Computed values

Q: What does r2SCAN meta-GGA give for hexagonal Al₃Ta₂Sc₂ (P6/mmm)?
A: The density of states within about 0.2 eV of the Fermi level is 0.537 states/eV per atom.

Q: What does DFT (PBE) give for ZrNiSi2 (Pmn21) (+3% uniaxial strain along [001])?
A: The density of states within about 0.2 eV of the Fermi level is 0.332 states/eV per atom, the energy relative to the unstrained cell is 5.904 meV/atom and the uniaxial stress, positive in tension is 3.804 GPa.

Q: What does DFT-LDA give for orthorhombic NiCoB₂ (Amm2) (-1.5% biaxial strain in the (001) plane)?
A: The density of states within about 0.2 eV of the Fermi level is 0.496 states/eV per atom and the mean Fermi velocity is 3.505 10⁵ m/s.

Task: estimate the DFT (PBEsol) result for tetragonal GaTlSb₂ (P4/mmm) (remark: doubtful: the k-mesh, or the interpolation on it, may be too coarse).
Answer: density of states within about 0.2 eV of the Fermi level 0.417 states/eV per atom and mean Fermi velocity 7.261 10⁵ m/s

Q: What does PBE+D3(BJ) give for Sb3GaAs4 (R3m) (on the lattice of In3GaAs4)?
A: The density of states within about 0.2 eV of the Fermi level is 0.430 states/eV per atom.

Q: What does SCAN give for trigonal InAg (P3m1) (+1.6% uniaxial strain along [0001], other dimensions held) (remark: doubtful)?
A: The density of states within about 0.2 eV of the Fermi level is 0.311 states/eV per atom.

Q: What does WC give for cubic In₂PdLi (Fm3̄m)?
A: The density of states within about 0.2 eV of the Fermi level is 0.273 states/eV per atom and the mean Fermi velocity is 10.42 10⁵ m/s.

Q: What does WC give for Fe6PdNi (P4/mmm)?
A: The density of states within about 0.2 eV of the Fermi level is 1.038 states/eV per atom, the spin polarisation near the Fermi level is -57.47 % and the largest spin moment on one atom is 2.692 μB.

Q: What does PBE+D3(BJ) give for Be2Ge (Fm-3m) (+0.75% biaxial strain in the (110) plane)?
A: The density of states within about 0.2 eV of the Fermi level is 0.082 states/eV per atom.

Q: What does DFT (PBEsol) give for tetragonal CuIn₂ (P4/mmm) (at 20 GPa)?
A: The density of states within about 0.2 eV of the Fermi level is 0.283 states/eV per atom and the enthalpy relative to the Fm-3m structure is 118.0 meV/atom.

Q: What does WC give for trigonal TiHf₂N₃ (P3̄m1) (-3% biaxial strain in the (0001) plane)?
A: The density of states within about 0.2 eV of the Fermi level is 0.323 states/eV per atom.

Q: What does DFT (PBE) give for orthorhombic In₂CuAg₅ (Pmm2) (+3.6% shear strain between [100] and [001])?
A: The density of states within about 0.2 eV of the Fermi level is 0.337 states/eV per atom, the energy relative to the unstrained cell is 1.992 meV/atom and the shear stress is 0.884 GPa.

Q: What does r2SCAN meta-GGA give for tetragonal MoZrC₂ (P4/mmm) (+1.5% biaxial strain in the (001) plane, other dimensions held)?
A: The density of states within about 0.2 eV of the Fermi level is 0.427 states/eV per atom, the mean Fermi velocity is 6.340 10⁵ m/s and the mean in-plane stress, positive in tension is 9.661 GPa.

Task: estimate the SCAN result for hexagonal WP (P6₃mc).
Answer: density of states within about 0.2 eV of the Fermi level 0.609 states/eV per atom and mean Fermi velocity 4.694 10⁵ m/s

Q: What does r2SCAN meta-GGA give for SnGe (F-43m)?
A: The density of states within about 0.2 eV of the Fermi level is 0.015 states/eV per atom and the energy relative to the Imm2 structure is -43.90 meV/atom.

Task: estimate the vdW-DF-cx result for Ge3C (P-4m2) (remark: doubtful).
Answer: density of states within about 0.2 eV of the Fermi level 0.090 states/eV per atom

Task: estimate the PBE+rVV10L result for CoNi3Ge2Si2 (P4mm) (+1.6% uniaxial strain along [001], other dimensions held).
Answer: density of states within about 0.2 eV of the Fermi level 0.225 states/eV per atom

Task: estimate the DFT-LDA result for AgCu2Sb (R-3m) (at 4.5 GPa).
Answer: density of states within about 0.2 eV of the Fermi level 0.337 states/eV per atom

Task: estimate the DFT (PBEsol) result for trigonal AlTaZrC (P3̄m1) (on the lattice of TiTaAlC).
Answer: density of states within about 0.2 eV of the Fermi level 0.350 states/eV per atom

Q: What does rSCAN give for rhombohedral TiHf₄C₂N₃ (R3m) (+1.5% uniaxial strain along [0001])?
A: The density of states within about 0.2 eV of the Fermi level is 0.252 states/eV per atom.

Q: What does DFT (PBE) give for rhombohedral Co₃Ge₂S₂ (R3̄m) (+2.4% uniaxial strain along [0001])?
A: The density of states within about 0.2 eV of the Fermi level is 0.676 states/eV per atom.

Task: estimate the DFT (PBEsol) result for L10 FePt (P4/mmm).
Answer: density of states within about 0.2 eV of the Fermi level 0.642 states/eV per atom, mean Fermi velocity 5.173 10⁵ m/s, spin polarisation near the Fermi level -35.57 % and largest spin moment on one atom 2.842 μB
Experiment gives it an ordered moment of 2.8 μB (for Fe, by neutron diffraction, on a bulk sample).

Q: What does DFT (PBEsol) give for TiMoN (I41md)?
A: The density of states within about 0.2 eV of the Fermi level is 0.868 states/eV per atom.

Task: estimate the DFT-LDA result for Cs2TlNiF6 (Fm-3m).
Answer: density of states within about 0.2 eV of the Fermi level 0.228 states/eV per atom, spin polarisation near the Fermi level 99.98 % and largest spin moment on one atom 0.883 μB